Simulation summary

Mo2C in P-31m by hybrid DFT (HSE06) -> density of states within about 0.4 eV of the Fermi energy 0.512 states/eV per atom
CaYPt4Sn2(11-20) surface in #187, 9.0 Å thick by rev-vdW-DF2 (remark: doubtful: it includes the strain energy of another functional's geometry) -> surface energy σ 1.22 J m⁻²
Cs5CuBi2(10-10) surface in #166, 5.6 Å thick by DFT (r2SCAN) (remark: doubtful: the run may have ended in a false, metastable or unconverged electronic or spin state) -> CBM depth below vacuum 1.60 eV
PtNiGe2 in P21/m by DFT (r2SCAN) -> ΔEf -0.38 eV per atom
SrCa2Pd2 in P4/mbm, (100) surface, 11.8 Å film by DFT (r2SCAN) (remark: doubtful) -> density of states within about 0.2 eV of the Fermi energy 0.359 states/eV per atom
Ga3Al3AsSb5 in #6, neutral missing Ga atom (site 3 of 3), periodic cell with 24 atoms by DFT (PBEsol) -> mean outward relaxation of the nearest neighbours around the defect -0.317 angstrom, largest displacement magnitude among host-lattice atoms 0.359 angstrom
pseudobrookite-type MgTi2O5, In at the Ti position, substituted fraction x = 1/12 by DFT (r2SCAN) -> substitution energy E_sub 7.43 eV
TlPbBr3(110) surface in #63, 12.4 Å thick by DFT (r2SCAN) -> surface energy σ 0.20 J m⁻²
YCo3Cu2 in #191, Ir at the Co position, substituted fraction x = 1/18 by hybrid DFT (HSE06) -> density of states within about 0.4 eV of the Fermi energy 0.284 states/eV per atom, electron spin polarization in an energy window around EF 9.39 %, total spin magnetic moment of the cell 26.55 Bohr magnetons, maximum local spin moment 2.007 Bohr magnetons
TiSnSe2Te2 in P2/m, neutral Sn interstitial, 24-atom cell, from the pure elements by rVV10 (remark: doubtful: this method may have relaxed the cell to another structure than the given one) -> defect formation energy 0.26 eV
Y2ScGe2(100) surface in #127, 10.9 Å thick by DFT-LDA (remark: doubtful: it includes the strain energy of another functional's geometry) -> surface energy σ 1.72 J m⁻²
VCo5(010) surface in #65, 10.5 Å thick by DFT (r2SCAN) (remark: doubtful: it includes the strain energy of another functional's geometry) -> surface energy σ 2.63 J m⁻²
Sc3Ir2Co in P-3m1, (10-10) surface, 3.9 Å film by hybrid DFT (HSE06) -> calculated E_gap 0.00 eV
Zr6C3N in C2 by PET-OMat-S (machine-learned potential) -> ΔEf -0.97 eV per atom
BaAg2SiSe2Te2(110) surface in #42, 7.3 Å thick by PBEsol+SOC -> CBM depth below vacuum 3.59 eV
Pd5Au2Zn2 in #12 by DFT (PBEsol) -> atomic volume 14.8 Å3/atom
Sc2Ti2CBi2, (001)-oriented film, roughly 15 angstroms thick, using the ordered phase's crystallographic axes by BLYP -> calculated E_gap 0.00 eV
PdNi4Cu4(001) surface in #139, 3.5 Å thick by DFT (PBEsol) -> maximum local spin moment 0.635 Bohr magnetons
Ti4Cu5Ag in #65 by hybrid DFT (HSE06) (remark: doubtful: the cell and its end members may not have kept one structure) -> E_mix (ref. Ti2Cu3 and Ti2Ag3, both I4/mmm) 35.16 meV atom⁻¹
LaSnSbO6 in #149 by DFT (r2SCAN) -> me* 0.46 m₀
TaNb4Ti2C7 in R-3m by AM05 (remark: doubtful: it includes the strain energy of another functional's geometry) -> ΔEf -0.70 eV per atom
Y3Sc5C2N2S4 in #8 by r2SCAN+D3(BJ) -> density of states within about 0.4 eV of the Fermi energy 0.245 states/eV per atom, E_mix (ref. Y4CNS2 and Sc4CNS2, both P2/m) 38.08 meV atom⁻¹
CrVP2O8F2 in #2, neutral Cr antisite on the P site, periodic cell with 28 atoms by DFT (r2SCAN) (remark: doubtful) -> calculated widest DOS gap near the Fermi level EF 0.595 eV
Zr2TiGeO8 in C2/m, neutral Zr vacancy, 36-atom cell by TASK -> total spin magnetic moment of the cell 4 Bohr magnetons, maximum local spin moment 0.626 Bohr magnetons
Ba2MgO3(001) surface in #15, 12.5 Å thick by DFT (r2SCAN) -> surface energy σ 0.78 J m⁻²
Sc2GeO5 in #15, neutral missing O atom (site 5 of 8), pure-element reservoirs, 48-atom supercell by DFT (r2SCAN) -> defect formation energy 4.54 eV
UAsS in #139 by DFT (r2SCAN) (remark: doubtful) -> atomic volume 21.5 Å3/atom; vs experiment: UAsS (P4/nmm): volume = 20.41 Å³/atom (diffraction)
HfZrCSb in P63mc, neutral Sb-on-Hf antisite, 32-atom cell by DFT (PBEsol) -> density of states within about 0.4 eV of the Fermi energy 0.459 states/eV per atom
CoGe2 in I4/mcm, (101) surface, 7.5 Å film by DFT (r2SCAN) -> workfunction 4.71 eV
HfSnO4 in #47, Cl at the O position (next to 1 Hf and 2 Sn), 3.12% Cl doping by TASK -> calculated widest DOS gap near the Fermi level EF 3.241 eV, calculated gap between the highest occupied and lowest unoccupied levels 0.000 eV
Mo2Si3C5 in #44 by r2SCAN+SOC -> density of states within about 0.2 eV of the Fermi energy 0.300 states/eV per atom
NiCu2 in P-3m1, (10-11) surface, 10.2 Å film by DFT (r2SCAN) -> workfunction 5.00 eV